Q: What does PBEsol give for Pb2BiTaO6 in P4/mmm?
A: The formation enthalpy is -1.56 eV per atom.

Q: What does HSE06 give for Ti2SbBi in R-3m?
A: The calculated band gap is 0.00 eV.

Task: estimate the HSE06 result for Mg2HfZrN4 in P2/m (+2% biaxial strain in the (001) plane).
Answer: electron band mass 0.37 m_0

Task: estimate the LDA result for Co2V2Se3S3 in Pm (remark: doubtful: it includes the strain energy of another functional's geometry).
Answer: formation enthalpy -0.73 eV per atom

Q: What does SCAN+rVV10 give for Hg2Be3SSe4 in R3m (remark: doubtful: it includes the strain energy of another functional's geometry)?
A: The formation enthalpy is -0.56 eV per atom.

Task: estimate the HSE06 result for Ru3CuPtNi7 in Pmmm.
Answer: mean density of states in a window of roughly ±0.4 eV centred on EF 0.950 states/eV per atom

Task: estimate the HSE06 result for WTiCrC3 in P-6m2 (P-6m2 order with 0% unlike pairs) (remark: doubtful: it includes the strain energy of another functional's geometry).
Answer: formation enthalpy 0.08 eV per atom

Q: What does PET-OMAD-S (machine-learned potential) give for Nb2MoWO10 in P-4m2?
A: The V/N is 14.1 Å^3/atom.

Task: estimate the HSE06+D3(BJ) result for HfZr2Se6 in P-31c (-1% biaxial strain in the (0001) plane).
Answer: calculated minimum direct band gap 1.656 eV

Task: estimate the PBEsol+SOC result for VAu4 in C2/m (+3% biaxial strain in the (100) plane).
Answer: mean density of states in a window of roughly ±0.4 eV centred on EF 0.800 states/eV per atom, maximum local spin moment 2.068 μB and largest orbital moment magnitude on any atom 0.084 μB
As measured, unstrained VAu4 (I4/m) has an ordered moment of 1 μB (for V, pulsed-field magnetization).

Task: estimate the MS-PBEl result for AuZn2 in Immm.
Answer: V/N 15.1 Å^3/atom

Task: estimate the r²SCAN result for Nb2Rh in Fmmm.
Answer: incompressibility 208 GPa

Task: estimate the HSE06+D3 result for C4S6 in P2_1/c.
Answer: calculated minimum direct band gap 2.549 eV

Task: estimate the PET-OMAD-S (machine-learned potential) result for Nb2Ru3IrCo2 in Pmm2 (at 15 GPa).
Answer: V/N 12.8 Å^3/atom

Task: estimate the r²SCAN result for LaCoAs in I41md.
Answer: lattice parameter a 4.160 Å, c-axis lattice parameter 14.08 Å, calculated density 7.434 g/cm^3 and mean nearest-neighbour (NN) spacing 2.602 Å

Q: What does r²SCAN give for ZrGeO4 in Pmmm?
A: The mh* (harmonic average over directions) is 2.073 m_0.